Simulation summary

* ordered Ga0.75Al0.25N (space group No. 156), (11-20) surface, film 7.9 angstroms in thickness: PBE0@PBE computed bandgap energy 3.9 eV [observed: Ga0.75Al0.25N (alloy): optical gap = 4.2 eV (film, nanostructure, 10 K, approximate absorption edge, waveguide layer in GaN quantum dot heterostructure, photoluminescence excitation)]
* TaNbN2 (space group Imm2), (100) surface, 4.4 Å film: PBEsol mean density of states in a window of roughly ±0.2 eV centred on EF 0.813 states/eV per atom
* Zr2TiSnN4Cl4 (space group Fmm2), sheet, 3 layers: r²SCAN+D3(BJ) (remark: doubtful) electron affinity 5.1 eV
* ordered Sn0.25Ge0.625Si0.125 (space group No. 156): PBE a 4.208 Å, lattice parameter c 13.78 Å
* laitakarite (Bi4Se3) (space group No. 166), neutral vacant selenium site (Va(Se)) (3-fold site), in-plane strain: +0.8% biaxial, plane: (0001), cell size: 28 atoms, μ_Bi at the Bi-rich limit: PET-MAD-S 1.6+D3(BJ) (machine-learned potential) defect formation energy 1.1 eV
* ordered Ge0.8Si0.2 (space group No. 12), neutral interstitial silicon (Si(i)), in the silicon-rich limit, using a cell of 30 atoms: MACE-MPA-0 (machine-learned potential) defect formation energy 2.9 eV
* Al3PAs2 (space group No. 156), (11-20) surface, film 7.9 angstroms in thickness: PBE E_surf 0.7 J/m²
* Mn2Fe5Co (space group No. 12): PET-OMat-S (machine-learned potential) arithmetic mean of the Voigt and Reuss shear moduli 83.07 GPa, Hill-averaged Young's modulus 209.7 GPa, highest phonon frequency at q = 0 for the cell used in the calculation 315.3 cm^-1, E_mix (ref. MnFe3 and MnCo3, both R-3m) -8.843 meV atom⁻¹, Poisson's ratio (Voigt–Reuss–Hill average) 0.262, speed of sound (longitudinal, polycrystalline) 5.591 km s⁻¹
* TiSnS2Se2 (space group C2/m), sheet, 2 layers: PBE+D3(BJ) E_vac − EF 5.9 eV
* iron palladium (space group No. 166), (10-10) surface, film 6.2 angstroms in thickness: PBEsol net magnetic moment μ 1.6 μ_B/atom
* wurtzite zinc sulfide (space group No. 186), (11-20) surface, film 11.3 angstroms in thickness: PET-MAD-S 1.6+D3(BJ) (machine-learned potential) E_surf 0.7 J/m²
* WSSe, neutral S vacancy in a sheet, 36-atom cell, from the pure elements: PBEsol defect formation energy 3.3 eV
* ordered In0.5Ga0.5N (space group No. 156), (11-20) surface, film 10.1 angstroms in thickness: revPBE+D3(BJ) electron affinity 4.4 eV
* Si2GeO6 (space group No. 21): r2SCAN (remark: doubtful) hole eff. mass (directional harmonic avg.) 2.981 m_e
* Ba2SrPt3Sb3 (space group R32): PBEsol V/N 28 A^3/atom
* orthorhombic barium iodide (space group No. 62), (001) surface, film 5.4 angstroms in thickness: rSCAN (remark: doubtful: it includes the strain energy of another functional's geometry) E_surf 0.1 J/m²
* ordered Ga0.5Sc0.5N (space group No. 115), neutral vacant gallium site (Va(Ga)), vs. pure elements, 32 atoms/cell: PBE defect formation energy 6.7 eV
* Cs2TiBrI4Cl (space group Cm): PET-MAD-S 1.6+D3(BJ) (machine-learned potential) highest phonon frequency at q = 0 for the cell used in the calculation 328.2 cm^-1, E_mix (ref. Cs2TiBrI5 and Cs2TiBrCl5, both I4mm) 4.884 meV atom⁻¹
* InAl2P3 (space group P3m1): PBEsol arithmetic mean of the Voigt and Reuss shear moduli 40.34 GPa, Hill-averaged Young's modulus 103.5 GPa, elastic stiffness c11 140.8 GPa, elastic stiffness c12 52.49 GPa, elastic stiffness c13 43.84 GPa, elastic stiffness c33 152.2 GPa
* Sn2PbMg3Se6 (space group No. 12): PBE (remark: doubtful) CBM effective mass 0.25 m_e
* NbRuAl2 (space group No. 119), silver incorporated on the ruthenium sublattice (Ag(Ru)), sublattice concentration 1/8: PBEsol energy of substitution 1.5 eV
* ordered Hf0.25Ti0.25Zr0.5SiO4 (space group No. 5), neutral vacant silicon site (Va(Si)) (site 1 of 3), 24-site supercell: PBE0 computed energy gap between occupied and unoccupied states 3.167 eV, total magnetization of the cell 4 μB, largest local magnetic moment (spin contribution) 0.750 μB
* bulk Janus 3R-MoSSe, free-standing 2D crystal, layer count 3: LDA computed bandgap energy 0.5 eV [observed: MoSSe (P3m1): optical gap = 1.68 eV (film, 1 layer, photoluminescence)]
* calcium cyanamide (space group No. 166), boron incorporated on the carbon sublattice (B(C)), sublattice concentration 1/8: r2SCAN a 3.683 Å, lattice parameter c 14.93 Å, avg. dopant–NN distance (2 neighbors) 1.329 Å, per-atom volume change ΔV/V0 0.356 %
* SnPbS2, (110)-oriented film, approximately 12 Å thick, {100} in cubic notation, with magnesium replacing the outermost lead: HSE06@PBE ionization potential 4.5 eV
* ordered WSe1.25Te0.75 (space group No. 8), vanadium incorporated on the tungsten sublattice (site 1 of 4), sublattice concentration 1/8: rVV10 a 27.63 Å, b-axis lattice constant 3.451 Å, lattice parameter c 5.973 Å, avg. dopant–NN distance (6 neighbors) 2.547 Å, per-atom volume change ΔV/V0 -0.536 %
* 2H-indium arsenide, (11-20) surface, film 8.7 angstroms in thickness: PBE+D3(BJ) electron affinity 4.0 eV [observed: InAs (F-43m): electron affinity = 4.9 eV (300 K)]
* NbW3Ti2C6 (space group No. 12), (010) surface, film 13.8 angstroms in thickness: PBE (remark: doubtful: it includes the strain energy of another functional's geometry) E_surf 2.9 J/m²
* hexagonal yttrium oxide (space group No. 164): PBEsol V/N 13 A^3/atom [observed: Y2O3 (Ia-3): volume = 14.91 Å³/atom (diffraction)]
* layered lithium cobalt oxide, lead incorporated on the cobalt sublattice (Pb(Co)), +2% biaxial strain in the (0001) plane, 1/13 doping: r2SCAN total magnetization of the cell 13 μB, largest local magnetic moment (spin contribution) 1.921 μB
* Zn3Ga2GeO8 (space group Cm): PBE ρ_calc 5.686 g cm⁻³, average distance from each atom to its closest neighbor 1.952 Å, a 17.43 Å, b-axis lattice constant 3.193 Å, lattice parameter c 5.665 Å, β (conventional cell) 96.61 °
* W3SeS5, free-standing 2D crystal: PET-OMAD-S+D3(BJ) (machine-learned potential) formation energy per atom -0.8 eV per atom